r2SCAN meta-GGA run on Ta2NbB4 (Immm, #71) finished: computed band gap = 0.0 eV
HSE06 hybrid DFT run on ordered In0.8Al0.2P (I-4m2, #119) finished: computed band gap = 1.8 eV; vs measured: In0.8Al0.2P (P63mc): band gap = 1.8 eV (nanostructure, 300 K, broad cathodoluminescence peak assigned to the shell)
PBEsol+SOC run on Ti3Ru2CoAl3 (P-62m) finished: computed band gap = 0.0 eV
PBEsol+DMFT run on L12 FePd3 (Pm-3m, #221), biaxially strained by +4.5% in the (110) plane finished: computed band gap = 0.0 eV; vs measured: unstrained FePd3 (Pm-3m): band gap = 0 eV (a metal, no gap)
DFT (PBEsol) run on BaAg2Al (R-3m, #166), lattice fixed to that of BaCu2Al finished: computed band gap = 0.0 eV
r2SCAN+rVV10 run on TiMoS2Te2 (P-6m2) finished: computed band gap = 0.0 eV
HSE06 hybrid DFT run on GdYIr3Ga (R3m), at 12 GPa finished: computed band gap = 0.0 eV
DFT (PBEsol) run on CsRbGeBr4 (I4mm, #107), biaxially strained by +1% in the (110) plane finished: computed band gap = 1.0 eV
B3LYP run on SrAu6F8 (R-3) finished: computed band gap = 1.2 eV
HISS run on PtPdIn (C2/m, #12), [010]–[001] shear strain: +1.8% finished: computed band gap = 0.0 eV
DFT (PBEsol) run on CsZn4BiAs2 (P4/mmm, #123), uniaxial strain ε = +1% along [001] finished: computed band gap = 0.0 eV
GW (G0W0 from PBE) run on ordered MgSe0.25Te0.75 (I-42m, #121) finished: computed band gap = 3.5 eV
HSE06 hybrid DFT run on GePb3C3Sn (Amm2, #38) finished: computed band gap = 0.0 eV
HISS run on LaAgSb (I41md) finished: computed band gap = 0.0 eV
RS-DDH run on 2H delafossite cuprous aluminate finished: computed band gap = 3.6 eV
HSE06 hybrid DFT run on ordered Ta0.2Nb0.8 (I4/m, #87) finished: computed band gap = 0.0 eV
HSE06 hybrid DFT run on WSTe (P-3m1, #164), lattice fixed to that of HfSTe finished: computed band gap = 0.0 eV
DFT-LDA run on alpha-PbO2-type stannic oxide (Pbcn, #60) finished: computed band gap = 1.3 eV; vs measured: SnO2 (Pbcn): band gap = 3.74 eV (film, optical transmission)
WC run on TaRhAgCu (F-43m), on the lattice of TaRhCoCu finished: computed band gap = 0.0 eV
r2SCAN meta-GGA run on tetragonal perovskite PTO, uniaxial strain ε = +1% along [100] finished: computed band gap = 2.1 eV
DFT (PBEsol) run on LiBaAlSb2 (I-4m2, #119) (remark: doubtful: the gap is so narrow that the bands may be crossed or inverted) finished: computed band gap = 0.1 eV
r2SCAN meta-GGA run on ordered BaMg0.5Cd0.5ZnSe3 (C2/m, #12), biaxially strained by -0.8% in the (010) plane finished: computed band gap = 2.3 eV
HLE17 run on FeRuGa6 (Pmn2_1, #31) finished: computed band gap = 0.3 eV
HSE12 run on Tl2WO4 (I-42m) finished: computed band gap = 3.7 eV
HSEsol run on ordered Mg0.5Zn0.5S0.25Te0.75 (Pmm2, #25), uniaxially strained by +3% along [100], zero transverse strain finished: computed band gap = 1.9 eV
r2SCAN-L run on RuN2 (ruthenium dinitride) (Pnnm, #58), uniaxially strained by +4.5% along [001], zero transverse strain finished: computed band gap = 0.0 eV
DD-RSH-CAM run on ZrMo2O8 (Pmn21), +2% uniaxial strain along [001], other dimensions held finished: computed band gap = 6.5 eV
DFT (PBEsol) run on Ag2CdPbS2Se2 (Fmm2, #42), [100]–[010] shear strain: +2.4% finished: computed band gap = 0.0 eV
r2SCAN-L run on Co4NiAu (P4/mmm, #123) finished: computed band gap = 0.0 eV
SOGGA run on PdCu2 (C2/m, #12) finished: computed band gap = 0.0 eV
r2SCAN meta-GGA run on Cu3AgIn (Cm, #8), at 5 gigapascals finished: computed band gap = 0.0 eV
DD-RSH-CAM run on CsRbMg3SiAs4 (P2, #3), [010]–[100] shear strain: +1.5% finished: computed band gap = 2.1 eV